compound; symmetry; case; functional; remark; result; expt.
NiIr₂Si₆ (100); I4/mmm, tetragonal; film thickness 7.9 Å; r²SCAN; doubtful: it includes the strain energy of another functional's geometry; E_surf 1.49 J/m^2; -
Mo₂WTaN₄; P3m1, trigonal; neutral nitrogen monovacancy (V_N) (next to 1 Mo and 3 W), vs. pure elements, 32 atoms/cell; MACE-MPA-0 (machine-learned potential); -; formation enthalpy 1.09 eV; -
InLiCs₂Cl₄; P4mm, tetragonal; tellurium on the chlorine site (Te_Cl) (next to 1 Li), substitution level 1/16; PBEsol; -; "lattice parameter a 4.921 Å; cell parameter along the c axis 11.42 Å; average distance from the dopant site to its nearest neighbor 2.788 Å; ΔV_atom/V_atom 1.348 %"; -
fcc aluminium (001); -; film thickness 4.0 Å; PBEsol; -; E_surf 1.15 J/m^2; Al (Fm-3m): mean surface energy 1.14 J/m² (at 23-32% of melting temperature, possibly oxidized surface, void annealing)
ordered GeS₀.₂₅Te₀.₇₅; Pm, monoclinic; neutral antisite germanium on the tellurium sublattice (Ge_Te) (site 3 of 3), vs. pure elements, 32 atoms/cell; PBEsol; doubtful; formation enthalpy 1.31 eV; -
SnHfSSe₃; P3m1, trigonal; chlorine on the sulfur site (Cl_S), substitution level 1/4; LDA; doubtful: it includes the strain energy of another functional's geometry; substitutional energy -0.57 eV; -
zinc-blende cadmium(II) telluride; F4̄3m, cubic; -; PBE; -; mean atomic volume 36.2 Å³/atom; volume 34.01 Å³/atom (diffraction)
Ni₃PtCo₂Si₆; Pm, monoclinic; neutral antisite cobalt on the silicon sublattice (Co_Si) (site 2 of 6), vs. pure elements, 24 atoms/cell; SevenNet-l3i5 (machine-learned potential); -; formation enthalpy 0.65 eV; -